Q: What does r2SCAN meta-GGA give for sodium tetraiodoaluminate (NaAlI4) in I-4?
A: The volume is 47.5 Å³/atom.
When NaAlI4 (Pnma) is measured, the volume is 41.29 Å³/atom (diffraction).

Q: What does GGA-PBEsol give for VRhBa2O6 in Fm-3m?
A: The E_f is -2.36 eV atom⁻¹.

Task: estimate the GGA-PBEsol result for K3TaS4 in I-43m.
Answer: static εr 9.9

Task: estimate the GGA-PBEsol result for PbSnCd2Ge2P2As2 in P1 (under biaxial strain of -0.8% in the (100) plane).
Answer: volume 23.7 Å³/atom

Q: What does vdW-DF3-opt2 give for CaScCu2Pb2 in P-3m1 (+1% biaxial strain in the (0001) plane)?
A: The volume is 21.8 Å³/atom.

Task: estimate the PET-OMAD-S (machine-learned potential) result for InGa3AlN5 in R3m (remark: without LO-TO splitting).
Answer: top zone-centre optical mode 757 cm^-1

Task: estimate the PET-MAD-S 1.6 (machine-learned potential) result for AlZn2Ba2 in Immm.
Answer: E_f -0.26 eV atom⁻¹

Task: estimate the r2SCAN meta-GGA result for Al2AuAgO4 in P-3m1 (2/2 superlattice).
Answer: hole effective mass (harmonic mean over directions) 0.920 m_e

Task: estimate the r2SCAN meta-GGA result for PtRuLa2Si6 in Amm2.
Answer: bulk modulus 122 GPa

Q: What does r2SCAN meta-GGA give for ordered CsK0.5Rb0.5Se in P-4m2?
A: The highest Γ-point phonon frequency of the simulation cell is 107.5 cm^-1.

Q: What does r2SCAN meta-GGA give for NiCu2Ir2 in C2/m?
A: The lowest optical phonon frequency at Γ (imaginary shown as negative) is 68.83 cm^-1.

Q: What does MS0 give for cesium pentafluoroaluminate (Cs2AlF5) in P4/mmm?
A: The volume is 21.1 Å³/atom.
In the lab, Cs2AlF5 (Pmn21) shows a volume of 19.29 Å³/atom (295 K, diffraction).

Q: What does DFT-LDA give for Al3CuAs2Se2 in P-4m2?
A: The conduction-band effective mass is 0.11 m_e.

Task: estimate the MACE-MPA-0 (machine-learned potential) result for FeV2 in P-3m1 (at p = 5 GPa) (remark: without LO-TO splitting).
Answer: top zone-centre optical mode 295 cm^-1

Q: What does GGA-PBEsol give for Sr2LiSi in Amm2?
A: The electron-phonon resistivity at 300 K is 89.6 μΩ cm.

Q: What does Stillinger-Weber (force field) give for Zn5Se4Te in I-4m2 (-1% biaxial strain in the (100) plane)?
A: The lowest optical phonon frequency at Γ (imaginary shown as negative) is 52.19 cm^-1.